PBE run on scheelite-type yttrium vanadate (space group I41/a) finished: static dielectric constant = 17.5 [measured: YVO4 (I41/amd): static permittivity = 9.9 (polycrystal, microwave dielectric measurement)]
PBEsol run on Zn4SnSiO8 (space group F-43m) finished: static dielectric constant = 15.4
PBE+D3(BJ) run on arsenous iodide (AsI3) (space group R-3) finished: static dielectric constant = 19.1 [measured: static permittivity = 5.4 (D0_5, trigonal, at 375 MHz)]
PBE run on sodium metaantimonite (NaSbO2) (space group C2/c) finished: static dielectric constant = 18.6
PBEsol run on Ti2N2O (space group Cc) finished: static dielectric constant = 53.8
PBEsol run on ordered Al0.75Ga0.25N (space group Pm-3m) finished: static dielectric constant = 23.2
r2SCAN+D3(BJ) run on K2MgZnF6 (space group Fm-3m) finished: static dielectric constant = 6.8
PBEsol run on vacancy-ordered double perovskite cesium hexabromostannate(IV) (remark: doubtful) finished: static dielectric constant = 6.8
PBEsol run on ZnCdSn2O6 (space group R3) (remark: doubtful) finished: static dielectric constant = 13.8
r2SCAN+D3(BJ)-ATM run on rock salt lithium chloride (space group Fm-3m) finished: static dielectric constant = 11.3 [measured: static permittivity = 11.1]
PBE run on Al5PAs3Sb (space group Imm2) (remark: doubtful) finished: static dielectric constant = 11.9
PBEsol run on rock-salt RbH (space group Fm-3m) finished: static dielectric constant = 8.4